Simulation summary

rhombohedral InGa2AlO6 (space group R3, No. 146), +1.5% biaxial strain in the (0001) plane by PBE → lattice parameter along the a axis 5.200 Å, c-axis lattice parameter 13.63 Å, calculated density 5.887 g/cm3, average nearest-neighbor distance ⟨dNN⟩ 1.966 Å, distance from aluminum to the closest atom in its first coordination shell 1.905 Å, longest Al bond length in the first coordination shell 2.030 Å
tetragonal CsPbFBr2 (space group P4/mmm, No. 123), -1.5% uniaxial strain along [110] by LDA → mh* (harmonic average over directions) 0.156 m_0, total energy per atom referenced to zero strain 0.386 meV/atom, σ_uniaxial (tensile > 0) -0.224 GPa
tetragonal iron (space group I4/mmm, No. 139), -3.6% biaxial strain in the (110) plane by AM05 → atomic volume 9.7 A^3/atom [expt.: unstrained Fe (Im-3m): volume 11.73 Å³/atom (diffraction)]
In4TeSeS2, nanosheet by r²SCAN (remark: doubtful) → electron affinity χ 4.11 eV
orthorhombic Ti2CN (space group Cmmm, No. 65), +2.4% shear strain between [001] and [100] by PBEsol → DOS within ~0.4 eV of EF 0.312 states/eV per atom, total energy per atom referenced to zero strain 3.335 meV/atom, shearing stress 4.690 GPa
rhombohedral RhCo (space group R-3m, No. 166) by r²SCAN → DOS within ~0.2 eV of EF 1.031 states/eV per atom, mean Fermi velocity ⟨vF⟩ 4.199 10⁵ m/s, spin polarisation of the electronic states near the Fermi level -62.67 %, maximum local spin moment 2.121 μB
TiNi3GeSi3 (space group Pm), +4.5% biaxial strain in the (001) plane, other dimensions held by PBE → average nearest-neighbor distance ⟨dNN⟩ 2.417 Å, distance from germanium to the closest atom in its first coordination shell 2.429 Å, longest Ge bond length in the first coordination shell 2.918 Å
tetragonal Ti2PtAu (space group P4/mmm, No. 123) by PET-OMat-S (machine-learned potential) → atomic volume 16.2 A^3/atom
rhombohedral HfZrC2 (space group R-3m, No. 166) by SevenNet-0 (machine-learned potential) → atomic volume 12.9 A^3/atom
Suzuki-type Na6MnCl8, -1.5% uniaxial strain along [110] by MACE-MPA-0 (machine-learned potential) → total energy per atom referenced to zero strain 0.498 meV/atom, σ_uniaxial (tensile > 0) -0.439 GPa
NaBaHfBiO6 (space group F-43m) by PBE → formation energy per atom -2.20 eV/atom
Pd (space group Fm-3m) by PBE → DOS within ~0.2 eV of EF 2.257 states/eV per atom, mean Fermi velocity ⟨vF⟩ 2.734 10⁵ m/s, VRH shear modulus G 45.23 GPa, VRH-averaged elastic modulus E 124.5 GPa, C11 200.9 GPa, C12 150.5 GPa [expt.: shear modulus 44.1 GPa (polycrystal, 293 K), Young's modulus 112 GPa (in tension), C11 222.13 GPa (single crystal, 293 K, ultrasonic), C12 176.1 GPa (fcc)]
cubic Rb4SnS4 (space group P-43m, No. 215), on the lattice of Cs4SnS4 by PBEsol → average nearest-neighbor distance ⟨dNN⟩ 2.842 Å, ⟨dNN⟩ (Rb site, 7-fold coordination) 3.520 Å
monoclinic iron oxychloride (space group P2/c, No. 13), +1% uniaxial strain along [100] by LDA → maximum local spin moment 3.775 μB
Cs2CdHgF6 (space group Fm-3m) by PBE+SOC → formation energy per atom -2.44 eV/atom
Na5Cl4Br (space group R-3m), +1.2% biaxial strain in the (11-20) plane by PET-OMat-S (machine-learned potential) → total energy per atom referenced to zero strain 0.909 meV/atom, average in-plane stress (tensile positive) 0.496 GPa
dyscrasite (Ag3Sb) (space group Pmm2, No. 25), -0.8% uniaxial strain along [100] by r²SCAN → longest Sb bond length in the first coordination shell 3.164 Å, average lateral strain 0.305 %
monoclinic NbW2MoS5Te3 (space group Pm, No. 6), -3% biaxial strain in the (001) plane, other dimensions held by r2SCAN+D3(BJ) → DOS within ~0.4 eV of EF 0.352 states/eV per atom, total energy per atom referenced to zero strain 23.96 meV/atom, average in-plane stress (tensile positive) -6.386 GPa
tetragonal BaLaCo2O6 (space group P4/mmm, No. 123), +1% biaxial strain in the (001) plane by PBEsol → DOS within ~0.2 eV of EF 0.769 states/eV per atom, spin polarisation of the electronic states near the Fermi level -75.96 %, total energy per atom referenced to zero strain 1.322 meV/atom, average in-plane stress (tensile positive) 2.471 GPa
tetragonal YOCl (space group P4/nmm), -1.5% biaxial strain in the (001) plane by MACE-MPA-0 (machine-learned potential) → total energy per atom referenced to zero strain 2.815 meV/atom, average in-plane stress (tensile positive) -1.842 GPa
cubic hafnium(IV) nitride (space group I-43d, No. 220), +2% biaxial strain in the (111) plane, other dimensions held by PBE → theoretical minimum direct band gap 1.034 eV [expt.: unstrained Hf3N4 (I-43d): band gap 1.8 eV (at an unstated temperature, by x-ray absorption and emission)]
rhombohedral InBAsSb (space group R3m, No. 160) by PET-MAD-S 1.6 (machine-learned potential) → C44 37.40 GPa, ν_VRH 0.240, Vickers hardness HV from an empirical formula 6.298 GPa, polycrystalline P-wave velocity 4.576 km s⁻¹, S-wave velocity of the polycrystalline material 2.677 km s⁻¹, elastic Debye temperature θD 310.8 K
trigonal NbSi5C6 (space group P3m1, No. 156) by r²SCAN → formation energy per atom -0.20 eV/atom
tetragonal Pb2TaSnO6 (space group P4/mmm, No. 123) by r²SCAN → theoretical band gap 0.00 eV